- Al4RhYGe2(11-20) surface (R-3m), 10.2 Å film: TASK (remark: doubtful) density of states within about 0.2 eV of the Fermi level 0.280 states/eV per atom
- Al2In4N5As (Cm), neutral antisite arsenic on the indium sublattice (site 3 of 4), 36-atom cell, from the pure elements: MS1 (remark: doubtful: it includes the strain energy of another functional's geometry) formation energy 1.86 eV
- TcUC2 (Pnma): DFT (PBEsol) calculated band gap 0.00 eV
- Sn2AuPdSr (P4/nmm): DFT (r2SCAN) formation energy -0.67 eV per atom
- PbCdSnS3 (P3m1), (11-20) surface, 4.0 Å film: hybrid DFT (HSE06) calculated smallest direct gap 2.746 eV
- beta-AlAgO2(100) surface, 8.0 Å film: GW (G0W0@PBEsol) calculated band gap 2.89 eV; vs experiment: bulk AlAgO2 (Pna21): band gap 2.83 eV
- InSc3N4 (Cmmm), neutral scandium vacancy (site 2 of 3), 32-atom cell: DFT (r2SCAN) (remark: doubtful: the moment doesn't fit the electron count, so bands are partly filled on this k-mesh) net spin moment of the cell 2.65 μB, largest spin moment on one atom 0.345 μB
- Cu3Pt(100) surface (I4/mmm), 5.6 Å film: DFT (PBEsol) density of states within about 0.2 eV of the Fermi level 0.372 states/eV per atom
- Fe5Sn (P-3m1): DFT (PBEsol) density of states within about 0.2 eV of the Fermi level 0.795 states/eV per atom, spin polarisation near the Fermi level -22.91 %, shear modulus (Hill average) 67.93 GPa, Young's modulus (Hill average) 179.8 GPa, elastic constant C11 317.3 GPa, elastic constant C12 131.2 GPa
- Ru2AlSi (P4/mmm), Pt substituting for Ru, 1 in 16: r2SCAN+rVV10 (remark: doubtful) substitution energy -0.62 eV
- Au3YCa2 (Cmmm), neutral antisite gold on the yttrium sublattice, 24-atom cell: DFT (LDA) density of states within about 0.4 eV of the Fermi level 0.598 states/eV per atom
- SnCa2O4(100) surface (Pbam), 5.7 Å film: HSE12s ionization energy 6.41 eV
- Hf2FeNi6 (C2/m): OFR2 density of states within about 0.4 eV of the Fermi level 0.866 states/eV per atom, spin polarisation near the Fermi level -25.11 %, largest spin moment on one atom 2.333 μB
- GaAl7Sb7As (Pmm2): DFT (PBEsol) formation energy -0.13 eV per atom
- Ir3Ca5O12 (P-62m), bismuth incorporated on the iridium sublattice, 1 in 6: DFT (LDA) (remark: doubtful: it includes the strain energy of another functional's geometry) substitution energy 0.25 eV
- KNaPdS2 (Cmc21), neutral Pd vacancy, 50-atom cell: hybrid DFT (HSE06) (remark: doubtful) calculated widest gap near the Fermi level 1.677 eV, net spin moment of the cell 2 μB